DFT results

| compound | symmetry | system | method | remark | result | observed |
|---|---|---|---|---|---|---|
| sodium tetrachloroindate | #166 | - | PBE+D3(BJ) | doubtful | harmonic average of the effective mass of holes over crystal directions 1.705 m₀ | - |
| cinnabar-type mercury telluride | - | - | PET-OMat-S+D3(BJ) (machine-learned potential) | - | cell volume per atom 30 Å³ per atom | HgTe (F-43m): volume = 33.85 Å³/atom (diffraction) |
| AgLi₅O₂S | #123 | -0.75% uniaxial strain parallel to [100] | optB88-vdW | - | effective mass of electrons 0.96 m₀ | - |
| ZrPtS4 | P2/m | +2.4% uniaxial strain along [010] | HSE06@PBE | doubtful: the step to a band edge, which was taken from another method's bands, may not hold here | calculated VBM–CBM gap 1.1 eV | - |
| bismuth ferrite | #161 | - | PET-OMat-S (machine-learned potential) | not the ground state | cell volume per atom 13 Å³ per atom | volume = 12.46 Å³/atom (298 K, diffraction) |
| Zn₂Li₄SiGeO₈ | #6 | - | MACE-MPA-0 (machine-learned potential) | - | cell volume per atom 11 Å³ per atom | - |
| Nb2Si4C3Ge3 | P3m1 | - | GGA-PBEsol | - | theoretical density 4.674 g/cm3; average nearest-neighbour interatomic distance 2.117 angstrom; unit cell dimension a 3.647 angstrom; cell length c 17.03 angstrom; mean first-shell distance ⟨R⟩ for the Nb site 2.123 angstrom | - |
| SnSeTe | - | 2D sheet, both in-plane lattice constants changed by +1.2% | LDA | - | minimum optical phonon frequency ω_min at the Γ point (imaginary modes negative) 82.14 cm-1 | - |
| aluminum arsenide | - | - | r²SCAN | - | static relative permittivity 10 | static permittivity = 10.06 (300 K) |
| Ni₅CoFe₆ | #123 | +3% (001) biaxial strain | GGA-PBEsol | - | cell volume per atom 11 Å³ per atom | - |
| Sc3In2GaSe6Te3 | - | sheet | HSE | doubtful: the step to a band edge, which was taken from another method's bands, may not hold here | calculated E_g^dir 0.639 eV | - |
| Co2GeSi | P21 | - | CHGNet 0.3.0 (machine-learned potential) | - | cell volume per atom 12 Å³ per atom | - |